DFT results

Ba3Sb2O [Pbam], Bi substituting for Sb (site 1 of 2), 1 in 16
functional: hybrid DFT (HSE06)
calculated widest gap near the Fermi level: 0.877 eV
calculated gap between filled and empty levels: 0.877 eV

AlGaSb₂ [Pmn2₁, orthorhombic], (100) surface plane, 8.7 Å thick
functional: MS1
ionization energy: 5.1 eV

ScPt2In, (110) film, about 7 Å thick, with Cd for the outermost In
functional: DFT-PBEsol
mean distance to the nearest neighbour: 2.737 Å
height between the outermost atoms: 5.287 Å
distance from a replaced site to the nearest atom of the rest of the film: 2.867 Å

strontium orthovanadate [R3̄m, rhombohedral]
functional: hybrid DFT (HSE06)
calculated widest gap near the Fermi level: 5.241 eV
calculated gap between filled and empty levels: 5.241 eV
experiment: band gap 3.75 eV (powder, UV-vis diffuse reflectance)

AlNiSc₂, (110) slab, ~9 Å thick
functional: hybrid DFT (HSE06)
calculated band gap: 0.0 eV

SnTi₂V [P4/mmm, tetragonal]
functional: DFT-PBEsol
elastic constant C13: 100.3 GPa
elastic constant C33: 198.7 GPa
elastic constant C44: 73.89 GPa
Poisson's ratio (Hill average): 0.304
longitudinal speed of sound in a polycrystal: 5.677 km/s
transverse speed of sound in a polycrystal: 3.012 km/s

Al₄InNi₈SnY₂ [C2/m, monoclinic]
functional: PET-OMat-S (machine-learned potential)
formation energy: -0.4 eV/atom

Ba3LaFe2O9 [P-3m1], neutral Ba vacancy (12-fold site), 30-atom cell
functional: LDA+U
density of states within about 0.4 eV of the Fermi level: 0.356 states/eV per atom
spin polarisation near the Fermi level: 14.84 %
net spin moment of the cell: 13.52 μB
largest spin moment on one atom: 3.068 μB

LaRbSe₂ [R3̄m, rhombohedral], (112̄0) surface plane, 4.4 Å thick
functional: r2SCAN+D3(BJ)
surface energy: 0.6 J/m2

Na₂O₂Sr [P3̄m1, trigonal], (112̄0) surface plane, 11.2 Å thick
functional: HISS+SOC
electron affinity: 1.1 eV

MgO₃V [Cmcm, orthorhombic], Sb on the vanadium site (Sb_{V}), 1 of 6 replaced
functional: r2SCAN+D3(BJ)-ATM
net spin moment of the cell: 4 μB
largest spin moment on one atom: 0.798 μB

BCCoGd [Cc, monoclinic]
functional: PBEsol+DMFT
largest lasting moment of a d shell in the paramagnet: 0.244 μB
largest instantaneous moment of a d shell: 1.458 μB
mass enhancement of the quasiparticles: 1.346